{"formula": "Li₂CdSnS₄", "sg": "No. 121", "case": "+1.5% (001) biaxial strain", "xc": "r²SCAN+D3(BJ)", "calculated minimum vertical band gap [eV]": 2.306, "lab value": "unstrained Li2CdSnS4 (Pmn21): optical gap = 3.26 eV (diffuse-reflectance spectroscopy)"}
{"formula": "LaYBi2", "sg": "R-3m", "case": "+0.5% biaxial strain in the (10-10) plane", "xc": "MACE-MPA-0 (machine-learned potential)", "remark": "without LO-TO splitting", "top zone-centre optical mode [cm⁻¹]": 153}
{"formula": "Mg₂AsPSe₆", "sg": "No. 146", "xc": "r²SCAN+D3(BJ)", "mh* (harmonic average over directions) [mₑ]": 0.916, "maximum zone-centre vibrational frequency of the computational cell [cm⁻¹]": 446.5, "MgPSe₃–MgAsSe₃ mixing energy (R3̄ endmembers as reference) [meV atom⁻¹]": 3.478}
{"formula": "CsAg5Bi2", "sg": "P3m1", "xc": "DFT (PBEsol)", "near-Fermi-level density of states (DOS, window half-width ≈ 0.2 eV) [states/eV per atom]": 0.370}
{"formula": "La₂Zn₃", "sg": "No. 164", "xc": "DFT (PBEsol)", "remark": "doubtful", "intraband plasma frequency ωp (E ∥ c) [eV]": 4.120}
{"formula": "MgAg₂SnS₄", "sg": "No. 121", "xc": "DFT (PBEsol)", "electron band mass [mₑ]": 0.11}
{"formula": "GaBP2", "sg": "P-4m2", "case": "+1.2% biaxial strain in the (110) plane", "xc": "WC", "remark": "doubtful: the gap is so narrow that the bands may be crossed or inverted", "calculated energy gap [eV]": 0.06}
{"formula": "K₂Sn₂Se₅S", "sg": "No. 1", "xc": "rev-vdW-DF2", "remark": "doubtful: it includes the strain energy of another functional's geometry", "formation energy [eV atom⁻¹]": -0.65}
{"formula": "LiZrCu₄", "sg": "No. 216", "xc": "BLYP", "lowest optical phonon frequency at Γ (imaginary shown as negative) [cm⁻¹]": 105.2}
{"formula": "V₃Co₂Ir", "sg": "No. 12", "xc": "DFT (PBEsol)", "near-Fermi-level density of states (DOS, window half-width ≈ 0.4 eV) [states/eV per atom]": 1.151, "shear modulus (VRH average) [GPa]": 94.41, "Young's modulus (Voigt–Reuss–Hill average) [GPa]": 253.0, "maximum zone-centre vibrational frequency of the computational cell [cm⁻¹]": 279.4, "VIr–VCo mixing energy (P4/mmm endmembers as reference) [meV atom⁻¹]": -3.312, "polycrystalline Poisson's ratio ν (Hill average)": 0.340}
{"formula": "K₃InNb₂O₈", "sg": "No. 164", "xc": "r²SCAN+D3(BJ)-ATM", "electron band mass [mₑ]": 1.02}
{"formula": "CaGa4O7", "sg": "C2/c", "xc": "r2SCAN meta-GGA", "average high-frequency dielectric constant": 3.150, "long-wavelength refractive index n∞ averaged over polarisation directions": 1.775}
{"formula": "CaAlSi", "sg": "P4/nmm", "xc": "r2SCAN meta-GGA", "ρ0λ along c [10⁻¹⁶ Ω m²]": 21.33}
{"formula": "RuPd", "sg": "R-3m", "xc": "HISS", "calculated energy gap [eV]": 0.00}
{"formula": "Sc₂NbZn", "sg": "No. 123", "case": "-3.6% (100) biaxial strain, out-of-plane dimension fixed", "xc": "DFT (PBEsol)", "calculated energy gap [eV]": 0.00}
{"formula": "InGa₂AlSb₂As₂", "sg": "No. 38", "xc": "DFT (PBEsol)", "shear modulus (VRH average) [GPa]": 29.44, "Young's modulus (Voigt–Reuss–Hill average) [GPa]": 75.08, "maximum zone-centre vibrational frequency of the computational cell [cm⁻¹]": 325.1, "InGa₂AlSb₄–InGa₂AlAs₄ mixing energy (Amm2 endmembers as reference) [meV atom⁻¹]": 29.11, "polycrystalline Poisson's ratio ν (Hill average)": 0.275, "Vickers hardness HV from an empirical formula [GPa]": 4.446}
{"formula": "Rb₂PbCl₆", "sg": "No. 164", "case": "in the Cs₂PbCl₆ lattice", "xc": "optB86b-vdW", "calculated minimum vertical band gap [eV]": 1.052}
{"formula": "B1 AlN", "case": "uniaxial [111] strain of -0.8%", "xc": "DFT (PBEsol)", "volume per atom [A^3/atom]": 8.2, "lab value": "unstrained AlN (P63mc): volume = 10.43 Å³/atom (diffraction)"}
{"formula": "Te2Se", "sg": "P63mc", "case": "+3% uniaxial strain along [1-100], other dimensions held", "xc": "r²SCAN+D3(BJ)", "remark": "without LO-TO splitting", "top zone-centre optical mode [cm⁻¹]": 196}
{"formula": "Ba₃Te", "sg": "No. 12", "xc": "PET-OMAD-S (machine-learned potential)", "volume per atom [A^3/atom]": 55.5}
{"formula": "ordered HgS₀.₂₅Se₀.₇₅", "sg": "No. 8", "xc": "DFT (PBEsol)", "volume per atom [A^3/atom]": 27.9}
{"formula": "2H-TaTe₂", "xc": "r²SCAN+rVV10", "lowest optical phonon frequency at Γ (imaginary shown as negative) [cm⁻¹]": 20.72}
{"formula": "Sn₂HfO₄", "sg": "No. 135", "xc": "DFT (PBEsol)", "electron band mass [mₑ]": 0.45}
{"formula": "MoWTe4", "sg": "P-6m2", "case": "1 + 1 superlattice", "xc": "rVV10", "volume per atom [A^3/atom]": 26.6}
{"formula": "ordered Co₅Si₀.₅Ge₀.₅", "sg": "No. 44", "xc": "AM05", "near-Fermi-level density of states (DOS, window half-width ≈ 0.4 eV) [states/eV per atom]": 1.221, "spin polarisation near the Fermi level [%]": -56.29, "max. atomic spin moment ms [μ_B]": 1.396}
{"formula": "FePO", "sg": "No. 14", "xc": "r2SCAN meta-GGA", "volume per atom [A^3/atom]": 10.9}
{"formula": "MgGa2SnN4", "sg": "I-42m", "xc": "HSE06 hybrid DFT", "formation energy [eV atom⁻¹]": -0.42}
{"formula": "AgPdO₂", "sg": "No. 47", "xc": "DFT-LDA", "volume per atom [A^3/atom]": 13.0}
{"formula": "TaMoSe₃Te", "sg": "No. 156", "xc": "DFT-LDA", "near-Fermi-level density of states (DOS, window half-width ≈ 0.2 eV) [states/eV per atom]": 0.487}
{"formula": "Hg3Zn2Se5", "sg": "R3m", "xc": "Stillinger-Weber (force field)", "bulk modulus [GPa]": 58}
{"formula": "InBiTe₂", "sg": "No. 12", "xc": "r2SCAN meta-GGA", "bulk modulus [GPa]": 29}
{"formula": "BeAg₂SiS₄", "sg": "No. 82", "case": "in the BeAg₂GeS₄ lattice", "xc": "DFT (PBEsol)", "calculated minimum vertical band gap [eV]": 2.087}